{"compound": "NbP", "space_group": "P21/m", "method": "PET-OMAD-S (machine-learned potential)", "V/N [Å³ per atom]": 14.9}
{"compound": "MnCr2V", "space_group": "I4/mmm", "method": "PET-OMat-S (machine-learned potential)", "V/N [Å³ per atom]": 11.7}
{"compound": "ZnNb", "space_group": "P4/nmm", "method": "optB88-vdW", "V/N [Å³ per atom]": 16.9}
{"compound": "ordered Ga2S2Te0.75Se0.25", "space_group": "Pmm2", "method": "PBEsol", "V/N [Å³ per atom]": 25.3}
{"compound": "β-AlPt", "method": "MS1", "V/N [Å³ per atom]": 14.2}
{"compound": "In4IrCa", "space_group": "Pmma", "method": "r2SCAN", "V/N [Å³ per atom]": 23.2}
{"compound": "Cu5NiSe8", "space_group": "F-43m", "method": "r2SCAN", "V/N [Å³ per atom]": 18.9}
{"compound": "ordered Cd0.8Mg0.2S0.6Te0.2Se0.2", "space_group": "Cm", "method": "r2SCAN", "V/N [Å³ per atom]": 27.4}
{"compound": "IrLaMgSi2", "space_group": "I-4m2", "method": "PBEsol", "V/N [Å³ per atom]": 18.3}
{"compound": "Nb2TaGe2", "space_group": "P4/mbm", "method": "r2SCAN", "V/N [Å³ per atom]": 16.6}
{"compound": "SnLiRbBrCl5", "space_group": "P1", "method": "SevenNet-l3i5+D3(BJ) (machine-learned potential)", "V/N [Å³ per atom]": 29.7}
{"compound": "ordered BiSbSe0.5Te2.5", "space_group": "P2/m", "method": "r2SCAN+D4", "V/N [Å³ per atom]": 33.2}
{"compound": "Y3AuAl3Si2", "space_group": "P-62m", "method": "SevenNet-l3i5 (machine-learned potential)", "V/N [Å³ per atom]": 19.9}
{"compound": "SnGaZr4C2", "space_group": "P-6m2", "method": "r2SCAN", "V/N [Å³ per atom]": 17.5}
{"compound": "ordered OsOBr1.5Cl0.5", "space_group": "C2", "method": "r2SCAN+D3(BJ)", "V/N [Å³ per atom]": 20.4}
{"compound": "Sc4CP2", "space_group": "Pbam", "method": "r2SCAN", "V/N [Å³ per atom]": 17.9}
{"compound": "BaRh2Ge2", "space_group": "I4/mmm", "method": "r2SCAN", "V/N [Å³ per atom]": 21.4}
{"compound": "Ba3Ag3AlCd2Ge6", "space_group": "F222", "method": "r2SCAN", "V/N [Å³ per atom]": 23.5}
{"compound": "ordered Sr0.5Ca0.5UO4", "space_group": "P2/m", "method": "PBEsol", "V/N [Å³ per atom]": 13.0}
{"compound": "ZnNaRbS2", "space_group": "C2/c", "method": "r2SCAN", "V/N [Å³ per atom]": 25.3}
{"compound": "Rh4IrNb5", "space_group": "P4/mmm", "method": "r2SCAN", "V/N [Å³ per atom]": 15.7}
{"compound": "Rh2O3(II)-type ferric oxide", "method": "r2SCAN", "V/N [Å³ per atom]": 10.0, "measured": "Fe2O3 (R-3c): volume = 10.06 Å³/atom (diffraction)"}
{"compound": "Al2GaB2N5", "space_group": "Imm2", "method": "PBEsol", "V/N [Å³ per atom]": 8.6}
{"compound": "ZrTiN", "space_group": "Pmn21", "method": "MACE-MPA-0 (machine-learned potential)", "V/N [Å³ per atom]": 14.3}